Simulation summary

VRe (Pm-3m) was studied in GW (G0W0@PBE), where its calculated electronic band gap equals 0.00 eV.
Within HISS, InGa2BAs4 (R3m) (-2.4% biaxial strain in (0001), no Poisson relaxation) (remark: doubtful) is found to have a calculated electronic band gap of 0.54 eV.
Within DD-RSH-CAM, CsYSnCl6 (P312) is found to have a calculated electronic band gap of 6.44 eV.
KLiCdO2 (P3m1) was studied in hybrid DFT (HSE06), where its calculated electronic band gap equals 2.53 eV.
ZnAgCl3 (P-31m) was studied in evGW0@r²SCAN, where its calculated electronic band gap equals 4.77 eV.
Ti2HgCl4 (C2/m) (at 1 GPa) was studied in HSE06+D3(BJ), where its calculated electronic band gap equals 0.56 eV.
Experiment gives unstrained Cd0.5Ca0.5O (alloy, Fm-3m) an optical gap of 2.83 eV. CaCdO2 (P3_121) (keeping the SrCdO2 lattice) was studied in PBEsol0+SOC, where its calculated electronic band gap equals 3.35 eV.
Within WC, VCu (Pmma) (on the lattice of VPt) is found to have a calculated electronic band gap of 0.00 eV.
Experimentally, ZnTiO3 (R-3) has a band gap of 3.06 eV. Within M11, ZnTiO3 (Pnma) is found to have a calculated electronic band gap of 9.52 eV.
ordered SbSeI0.25Cl0.75 (Cm) was studied in HSE06+D3(BJ), where its calculated electronic band gap equals 0.97 eV.
Within HSE12, B4P2AsSb (Amm2) (at 2.5 GPa) is found to have a calculated electronic band gap of 1.50 eV.
LiTaS3 (R3c) was studied in HISS, where its calculated electronic band gap equals 1.92 eV.
Within hybrid DFT (HSE06), Pd4Sn (Cmmm) is found to have a calculated electronic band gap of 0.00 eV.
ordered Cd0.5Zn0.25Hg0.25Te (Pm) was studied in DFT (r2SCAN), where its calculated electronic band gap equals 0.76 eV.
In the lab, unstrained AuAl2 (Fm-3m) shows a band gap of 0 eV (a metal, no gap). purple plague (AuAl2) (+2.4% biaxial strain in (001), no Poisson relaxation) was studied in MN12-SX, where its calculated electronic band gap equals 0.00 eV.
Within LAK, Ba2InPO6 (Fm-3m) is found to have a calculated electronic band gap of 1.13 eV.